* Heusler Mn2VGa (Fm-3m): rVV10 spin moment of manganese 1.33 Bohr magnetons, spin moment of vanadium 0.68 Bohr magnetons [experiment: ordered moment = 1.28 μB (for Mn, with roughly 8% anti-site disorder, at 6 K, by neutron diffraction), ordered moment = 0.7 μB (for V, with roughly 8% anti-site disorder, at 6 K, by neutron diffraction)]
* TlAgTe2 (I-4m2): B3LYP E_form -0.02 eV atom⁻¹ [experiment: formation enthalpy = -62.1 kJ/mol (298 K, EMF)]
* pyrite-type platinum diantimonide (Pa-3): PBE0 elastic tensor component C33 271 GPa, elastic tensor component C44 67.2 GPa, elastic tensor component C66 67.2 GPa [experiment: C44 = 59 GPa (pyrite, single crystal, 298 K, ultrasonic pulse-echo)]
* Na2CdGe2Se6 (Cc): r²SCAN cell length a 7.662 Å, b 13.295 Å, length of lattice vector c 12.231 Å, lattice angle β 98.68 degrees
* C14 TaFe2: RPBE volume 13.4 A^3/atom
* K2Mn(SO4)2·2H2O (P-1): GGA-PBEsol E_form -1.55 eV atom⁻¹ [experiment: K2Mn(SO4)2(H2O)2 (phase not stated): formation enthalpy = -743.7 kcal/mol (298 K)]
* EuZn2P2 (P-3m1): r2SCAN+D4 longitudinal sound velocity 4.83 km s⁻¹, shear-wave speed 2.85 km s⁻¹, Debye temperature 348 K
* L12 scandium trialuminide: vdW-DF3-opt2 volume 17.1 A^3/atom
* CuSO4·5H2O (P-1): B3LYP spin moment of copper 0.80 Bohr magnetons
* BiMg2VO6 (Pnma): PBE+D3 static dielectric constant ε0 13.1
* KCu4AsS4 (P21): AM05 calculated minimum direct band gap 1.18 eV
* MnGeAs2 (I-42d): GGA-PBEsol cell length a 5.730 Å, length of lattice vector c 10.916 Å